DFT results

With GFN1-xTB (tight binding), we obtain for Al8P2As4BiSb in I-42m (remark: without LO-TO splitting) a maximum zone-center phonon frequency (no LO-TO splitting) of 383 cm^-1. Calculations on HgPb₂Se₄Zn in Pm with PET-OMat-S (machine-learned potential) (remark: without LO-TO splitting) yield a maximum zone-center phonon frequency (no LO-TO splitting) of 187 cm^-1. With PBEsol, we obtain for Cl₄I₂K₂Te in I4/m (remark: without LO-TO splitting) a maximum zone-center phonon frequency (no LO-TO splitting) of 261 cm^-1. Calculations on O₆Y₂Zn₃ in R3m with MACE-MPA-0 (machine-learned potential) (remark: without LO-TO splitting) yield a maximum zone-center phonon frequency (no LO-TO splitting) of 637 cm^-1. With MACE-MPA-0 (machine-learned potential), we obtain for TaPdAg in I4mm (remark: without LO-TO splitting) a maximum zone-center phonon frequency (no LO-TO splitting) of 187 cm^-1. With rVV10, we obtain for C10H4Cl5NO2S in P-1 (-1% uniaxial strain along [001]) (remark: without LO-TO splitting) a maximum zone-center phonon frequency (no LO-TO splitting) of 3124 cm^-1. With CHGNet 0.3.0 (machine-learned potential), we obtain for Pb2CoWO6 in C2/m (remark: without LO-TO splitting) a maximum zone-center phonon frequency (no LO-TO splitting) of 775 cm^-1. With PBEsol, we obtain for Ir₅Ta in C2/m (remark: without LO-TO splitting) a maximum zone-center phonon frequency (no LO-TO splitting) of 179 cm^-1. Calculations on Ca₅Cu₄Pd in P4/mmm with PET-OMAD-S (machine-learned potential) (remark: without LO-TO splitting) yield a maximum zone-center phonon frequency (no LO-TO splitting) of 216 cm^-1. With PBEsol, we obtain for strontium hexafluoroplumbate (SrPbF₆) in R3̄ (remark: without LO-TO splitting) a maximum zone-center phonon frequency (no LO-TO splitting) of 508 cm^-1. Calculations on Ba₂NbO₆Sc in Amm2 (-4.5% biaxial strain parallel to (010), zero out-of-plane strain) with PBEsol (remark: without LO-TO splitting) yield a maximum zone-center phonon frequency (no LO-TO splitting) of 872 cm^-1. With PET-OMat-S (machine-learned potential), we obtain for Mo2CrN in P63/mmc (remark: without LO-TO splitting) a maximum zone-center phonon frequency (no LO-TO splitting) of 560 cm^-1. With r²SCAN, we obtain for B2 GaRu (-0.75% biaxial strain parallel to (001)) (remark: doubtful: the result may have an error that comes from the set-up or the analysis; without LO-TO splitting) a maximum zone-center phonon frequency (no LO-TO splitting) of 224 cm^-1. Calculations on Cu₃Ni₂Y₃ in P6̄2m with MACE-MPA-0 (machine-learned potential) (remark: without LO-TO splitting) yield a maximum zone-center phonon frequency (no LO-TO splitting) of 175 cm^-1. With MACE-MPA-0 (machine-learned potential), we obtain for AsO₆PtTl in P312 (remark: without LO-TO splitting) a maximum zone-center phonon frequency (no LO-TO splitting) of 572 cm^-1. Calculations on Ag₂HfRh₄Si in P4/mmm with MACE-MPA-0 (machine-learned potential) (remark: without LO-TO splitting) yield a maximum zone-center phonon frequency (no LO-TO splitting) of 247 cm^-1. With HSE06, we obtain for Al₃NiRu in P3m1 (remark: without LO-TO splitting) a maximum zone-center phonon frequency (no LO-TO splitting) of 388 cm^-1. With rVV10, we obtain for C₉H₈INO₂S in P1̄ (at a pressure of 3 GPa) (remark: without LO-TO splitting) a maximum zone-center phonon frequency (no LO-TO splitting) of 3093 cm^-1. Calculations on Cd₃Se₂Sn₂Te₃ in C2/m with PBEsol (remark: without LO-TO splitting) yield a maximum zone-center phonon frequency (no LO-TO splitting) of 151 cm^-1. Calculations on AgCuGa₄NiPt in Pmm2 with SevenNet-l3i5 (machine-learned potential) (remark: without LO-TO splitting) yield a maximum zone-center phonon frequency (no LO-TO splitting) of 209 cm^-1. With PBEsol, we obtain for Cl₂NiOPt in C2/c (remark: without LO-TO splitting) a maximum zone-center phonon frequency (no LO-TO splitting) of 684 cm^-1. Calculations on Cl₆InKZn in P312 with PBEsol (remark: without LO-TO splitting) yield a maximum zone-center phonon frequency (no LO-TO splitting) of 273 cm^-1. With r2SCAN+D3(BJ), we obtain for β-indium monoselenide in P6₃/mmc (uniaxially strained by +2% along [0001], zero transverse strain) (remark: without LO-TO splitting) a maximum zone-center phonon frequency (no LO-TO splitting) of 228 cm^-1. In experiments on unstrained InSe (P63/mmc), the highest zone-centre phonon is 226.7 cm⁻¹ (single crystal, Raman). Calculations on HfNbO₆PbSr in P4/nmm with MACE-MPA-0 (machine-learned potential) (remark: without LO-TO splitting) yield a maximum zone-center phonon frequency (no LO-TO splitting) of 722 cm^-1. With PET-MAD-S 1.6+D3(BJ) (machine-learned potential), we obtain for Cs₂I₄Mg in P2₁/m (remark: without LO-TO splitting) a maximum zone-center phonon frequency (no LO-TO splitting) of 282 cm^-1. With MACE-MPA-0 (machine-learned potential), we obtain for Au₂FeNi₈ in C2/m (remark: without LO-TO splitting) a maximum zone-center phonon frequency (no LO-TO splitting) of 236 cm^-1. With PBEsol, we obtain for RuAgP in F-43m (remark: without LO-TO splitting) a maximum zone-center phonon frequency (no LO-TO splitting) of 314 cm^-1. With MACE-MPA-0 (machine-learned potential), we obtain for In₂RuYb in Cmcm (remark: without LO-TO splitting) a maximum zone-center phonon frequency (no LO-TO splitting) of 182 cm^-1. Calculations on Cu₂SnZr in P6₃/mmc with PET-OMat-S (machine-learned potential) (remark: without LO-TO splitting) yield a maximum zone-center phonon frequency (no LO-TO splitting) of 204 cm^-1. Calculations on CrFeMn₂ in Fm3̄m with PET-OMat-S (machine-learned potential) (remark: without LO-TO splitting) yield a maximum zone-center phonon frequency (no LO-TO splitting) of 270 cm^-1. With MACE-MPA-0 (machine-learned potential), we obtain for CsNa2As in R3m (remark: without LO-TO splitting) a maximum zone-center phonon frequency (no LO-TO splitting) of 199 cm^-1. Calculations on carbon dioxide (CO₂) in P4₂/mnm (at a pressure of 1 GPa) with PET-MAD-S 1.6+D3(BJ) (machine-learned potential) (remark: without LO-TO splitting) yield a maximum zone-center phonon frequency (no LO-TO splitting) of 2284 cm^-1. Measurements on CO2 (alpha-CO2 (cubic), Pa-3) find a highest zone-centre phonon of 2344 cm⁻¹ (film, 65 K, infrared transmission spectroscopy).